First-principles data

DFT (r2SCAN) predicts that tetragonal Ga4Au3IrLa2 (P4mm, No. 99) has a net magnetization of 0.00 Bohr magnetons per atom.
r²SCAN+U predicts that trigonal Cr2AuLiO4 (P-3m1, No. 164) has a ferromagnetic stabilization energy at fixed geometry of -24.6 meV per magnetic atom, a shift in FM stabilisation energy relative to antiparallel order for each 1% of volume expansion of 3.14 meV per magnetic atom, an excess volume ΔV/V of the FM configuration over the antiparallel configuration of 0.76 %, a ratio of local moment magnitudes in the ferromagnetic state to those in the antiferromagnetic state of 1.02, a relative decrease in the AFM stabilization energy for a 1% volume expansion of 12.8 % and a stabilisation energy of antiparallel over parallel spin order on the same fixed structure of 25 meV per magnetic atom.
DFT (r2SCAN) gives tetragonal gadolinium nickel borocarbide (I4/mmm, No. 139) a largest atomic magnetic moment of 6.93 Bohr magnetons, a magnetisation μ0M of 1.30 T, a magnitude of the spin polarization at the Fermi level of 6 % and an energy by which FM order is favored over the best competing order of 0.0 meV per magnetic atom. Experimentally, it has a saturation moment per atom of 1.2 μB (single crystal, in a saturating field, 1.5 K, extraction magnetometry).
DFT (PBE) gives orthorhombic Bi2Pb2TmNa3 (Fmmm, No. 69) a volume per atom of 28.4 Å3/atom.
DFT (PBE) predicts that monoclinic TiCrO3F (Cc, No. 9) has a net magnetization of 0.00 Bohr magnetons per atom.
DFT (PBE) predicts that vacancy-ordered double perovskite K2TiCl6 (Fm-3m) has an enthalpy of formation of -1.83 eV atom⁻¹. In experiments on it, the formation enthalpy is -1747 kJ/mol, or -2.012 eV/atom.
DFT (r2SCAN) gives BiSc2ZrO4 (P4/mmm) a volume per atom of 14.7 Å3/atom.
DFT (r2SCAN) predicts that orthorhombic ScYS3 (Fddd, No. 70) has a computed E_gap of 1.82 eV.
r²SCAN+U+rVV10 gives trigonal zinc fluoride (P-3m1, No. 164) a net magnetization of 0.00 Bohr magnetons per atom.
hybrid DFT (HSE06) gives Na3Sr2TaO6 (C2/m) a net magnetization of 0.00 Bohr magnetons per atom.
r²SCANh gives triclinic Ca2Se2O7 (P-1, No. 2) a computed E_gap of 5.26 eV.
DFT (PBE) gives hexagonal Sn3Pt2 (P6_3/mmc, No. 194) a volume per atom of 22.3 Å3/atom. As measured, it has a volume of 21.08 Å³/atom (diffraction).